First-principles data

Ge2ZrTiO6 [#107], at 15 GPa
functional: PBE
calculated min. direct gap: 2.150 eV

SrCaF4 [R-3m], +3% biaxial strain in the (0001) plane, other dimensions held
functional: PBEsol
energy relative to the unstrained structure: 13.30 meV per atom
average of the two in-plane principal stresses (tension taken as positive): 4.568 GPa

Sr2AlNbO6 [P4/mmm], -3% biaxial strain in the (100) plane, other dimensions held
functional: PBEsol
remark: doubtful
direction-averaged hole mass mh (harmonic mean): 1.203 mₑ

Ba [Im-3m]
functional: PBEsol
volume: 58.7 Å³/atom
lab value: volume 62.50 Å³/atom (5 K, diffraction)

Sc2Se2Te, two-dimensional crystal, +1.2% biaxial strain in its plane
functional: PBE+SOC
electron band mass: 0.83 mₑ

LiIrAl2 [#225]
functional: PET-OMat-S (machine-learned potential)
arithmetic mean of the Voigt and Reuss shear moduli: 60.74 GPa
Young's modulus (Voigt–Reuss–Hill average): 158.5 GPa
stiffness matrix element C11: 169.3 GPa
stiffness matrix element C12: 118.2 GPa
stiffness matrix element C44: 107.0 GPa
isotropic Poisson ratio (VRH): 0.305

MoReS2Te2, two-dimensional crystal
functional: PBE+rVV10L
mean density of states in a window of roughly ±0.2 eV centred on EF: 0.483 states/eV per atom

Pd2RuPtSi8 [Pmm2], on the lattice of Co2RuPtSi8
functional: r2SCAN
mean density of states in a window of roughly ±0.4 eV centred on EF: 0.164 states/eV per atom